{"formula": "BaMgS2O8", "sg": "R-3", "xc": "DFT-PBEsol", "calculated smallest direct gap [eV]": 6.171}
{"formula": "CdFeSn", "sg": "P4/nmm", "xc": "TASK", "net magnetic moment [μB per atom]": 0.00}
{"formula": "ordered MgCd1.5Zn0.5Sc", "sg": "P-4m2, No. 115", "xc": "r2SCAN+SOC", "formation energy [eV per atom]": -0.29}
{"formula": "V3B4", "sg": "Immm, No. 71", "case": "-2% uniaxial strain along [100]", "xc": "DFT-r2SCAN", "lowest optical phonon at the zone centre (negative if imaginary) [cm⁻¹]": 253.8}
{"formula": "K2AuCuSe2", "sg": "C2/m, No. 12", "xc": "DFT-HSE06", "calculated smallest direct gap [eV]": 2.381}
{"formula": "zinc silicon nitride", "sg": "R3m, No. 160", "case": "on the lattice of ZnGeN2", "xc": "DFT-r2SCAN", "remark": "doubtful", "mean electronic relative permittivity": 5.769, "long-wavelength refractive index (mean over directions)": 2.402, "experiment": "ZnSiN2 (Pna21): refractive index = 2.179 (film, at 676.4 nm, in the basal plane, TE min guided mode, assumed to be n_x)"}
{"formula": "HfNbCr4", "sg": "F-43m, No. 216", "case": "-1.5% biaxial strain in the (110) plane", "xc": "DFT-PBEsol", "calculated band gap [eV]": 0.00}
{"formula": "iron digermanide", "sg": "Fmmm, No. 69", "xc": "optB86b-vdW+SOC", "largest spin moment on one atom [μB]": 1.261, "largest orbital moment on one atom, in size [μB]": 0.024, "experiment": "FeGe2 (I4/mcm): ordered moment = 1.2 μB (for Fe)"}
{"formula": "CsIrTe2", "sg": "R-3m, No. 166", "case": "+1.5% uniaxial strain along [0001]", "xc": "DFT-PBEsol", "volume [Å³ per atom]": 30.1}
{"formula": "MnPt5", "sg": "Cmmm", "case": "+2% biaxial strain in the (010) plane", "xc": "DFT-r2SCAN", "lattice constant a [Å]": 3.981, "lattice constant b [Å]": 11.56, "lattice constant c [Å]": 3.996, "density [g/cm³]": 18.61, "mean distance to the nearest neighbour [Å]": 2.739, "shortest distance from Mn to its first shell of neighbours [Å]": 2.724}
{"formula": "InGaAlVAs4", "sg": "Pm", "case": "+2.4% uniaxial strain along [100], other dimensions held", "xc": "DFT-HSE06", "calculated band gap [eV]": 1.13}
{"formula": "NaPtPS4", "sg": "I4/mcm, No. 140", "case": "at 1 GPa", "xc": "PET-OMAD-S+D3(BJ) (machine-learned potential)", "volume [Å³ per atom]": 20.2}
{"formula": "BaSrMgWO6", "sg": "F-43m, No. 216", "xc": "DFT-PBEsol", "remark": "without LO-TO splitting", "highest zone-center phonon frequency [cm⁻¹]": 833}
{"formula": "SrMg3SnN4", "sg": "Cm, No. 8", "case": "+2.25% biaxial strain in the (001) plane, other dimensions held", "xc": "DFT-r2SCAN", "lowest optical phonon at the zone centre (negative if imaginary) [cm⁻¹]": 51.88}
{"formula": "MgSn2", "sg": "R32, No. 155", "case": "on the lattice of MgIn2", "xc": "DFT-HSE06", "calculated band gap [eV]": 0.00}
{"formula": "Tl2Sn2S3", "sg": "C2/m, No. 12", "xc": "DFT-r2SCAN", "hole mass (harmonic mean over directions) [m_e]": 0.186, "highest zone-centre vibration of the computed cell [cm⁻¹]": 270.6}